Sr6Sn2NH (Fm-3m), temperature: 600, bands: hse06, carriers: holes, doping: 19
functional: AMSET without the carriers' screening of phonons (r2SCAN's bands fitted to HSE06's, with spin-orbit coupling)
p-type carrier mobility at 600 K computed with AMSET: 72 cm²/Vs
AMSET-calculated p-type mobility at 600 K along the axis with the second-highest mobility: 72 cm²/Vs
ratio of POP to total scattering rate for holes in the pristine crystal at T = 600 K: 97 %
intrinsic hole–polar-phonon scattering rate at 600 K: 92.5 per ps
AMSET-calculated mobility at 600 K for a hole concentration of 10¹⁹ cm⁻³: 64 cm²/Vs
p-type conductivity at p = 10¹⁹ cm⁻³ and 600 K (AMSET): 103 S/cm

Fe6Be3Ga2Si5 (P4/mmm), (001) surface
functional: DFT (PBEsol)
surface energy γ: 1.50 J m-2

Mg4P10Te (F-43m)
functional: r2SCAN meta-GGA
volumetric mass density: 2.47 g/cc
formation energy with respect to competing phases: 244 meV/atom
crystal binding energy relative to isolated atoms: 3.14 eV per atom

Gd2Y2O4TeF2 (I4/mmm)
functional: HSE06 hybrid DFT
calculated energy band gap: 2.03 eV

Tl2CoMnO6 (P21/c), start: HSE06
functional: G0W0@HSE06
G0W0 quasiparticle band gap with an HSE06 starting point: 1.01 eV
spin-conserving E_g^dir (G0W0/HSE06): 1.16 eV
exchange splitting of the conduction band minimum from G0W0 on top of HSE06: 0.07 eV
valence band edge spin splitting (HSE06+G0W0): 0.25 eV

Rb2Cu3Se3 (Cmcm), (021) surface plane
functional: r2SCAN+rVV10
surface energy γ: 0.25 J m-2

K2NiO2 (Immm)
functional: r2SCAN+U
cell volume per atom: 14.6 Å3/atom
observed: K2NiO2 (I4/mmm): volume 20.06 Å³/atom (diffraction)

LiFeInWO6 (P1)
functional: r2SCAN+U
net magnetization: 0.00 Bohr magnetons per atom

ordered Na0.5Li1.5CuSn (I-42d)
functional: r2SCAN, for the best-conducting or the mean polarisation
energy ħω_pl of the lowest plasma resonance (highest-conductivity or mean polarisation): 2.13 eV

ordered SnTe0.5S0.5 (Pmn21), (021) surface plane
functional: r2SCAN meta-GGA
surface energy γ: 0.19 J m-2

Cs2Cu2GeO4 (Fddd)
functional: r2SCAN+U
net magnetization: 0.00 Bohr magnetons per atom

SrAg6Al4Ge2O12 (Cm)
functional: r2SCAN meta-GGA
plasma energy (minimum over polarisation directions): 0.01 eV
ω_p,mid/ω_p,max (principal values): 1
solar absorptivity of a planar surface: 51 %
luminous transmittance in daylight (10 nm film): 98 %
−ε′/ε″ (633 nm): 0.00
reflectivity at 633 nm: 59 %

PtAuTe4 (C2/m)
functional: r2SCAN+rVV10
ω_p,mid/ω_p,max (principal values): 0.89
solar absorptivity of a planar surface: 28 %
luminous transmittance in daylight (10 nm film): 21 %
−ε′/ε″ (633 nm): 0.91
reflectivity at 633 nm: 76 %
reflectivity difference ΔR between polarisations at λ = 633 nm: 4 points

Hg2Si3S8 (P-4)
functional: r2SCAN+rVV10
calculated energy band gap: 2.35 eV

SiS2 (silicon disulfide) (Fdd2)
functional: r2SCAN meta-GGA
cell volume per atom: 25.6 Å3/atom
observed: SiS2 (I-42d): volume 21.34 Å³/atom (diffraction)

K4Dy3BiS8 (R-3m), gap: own, wavelength: 193, period: 100, width: 30, height: 150
functional: Meep, on r2SCAN with the gap of VASP's r2SCAN
extinction ratio of the wire-grid polariser at a wavelength of 193 nm: 42.7 dB
transmittance of the wire-grid polariser at a wavelength of 193 nm: 28 %

K4ZnO3 (Cc)
functional: r2SCAN meta-GGA
cell volume per atom: 20.4 Å3/atom

SiS2F12 (R-3)
functional: the Bethe-Salpeter equation for an X-ray absorption spectrum (on r2SCAN's bands)
σ_abs at the first S K-edge XAS peak (BSE): 1.54 Mb

Ta2VRe2 (P4/mmm), (110) surface plane
functional: r2SCAN meta-GGA
surface energy γ: 3.27 J m-2

LaBiTh2O4 (P4/mmm)
functional: HSE06 hybrid DFT
cell volume per atom: 19.1 Å3/atom

MnPd3 (I4/mmm)
functional: r2SCAN meta-GGA
heat of formation: -0.35 eV per atom

Sc8O7 (R-3m)
functional: r2SCAN with the coupling to phonons
electronic heat capacity coefficient calculated with r2SCAN, after any correction for spin-orbit interaction: 34.46 mJ/(mol K²)

ZnSn2O3 (Imm2)
functional: TASK
calculated E_g^dir − E_g (TASK): 0.06 eV

Pd4CuH2 (C2/m)
functional: r2SCAN meta-GGA
calculated energy band gap: 0.00 eV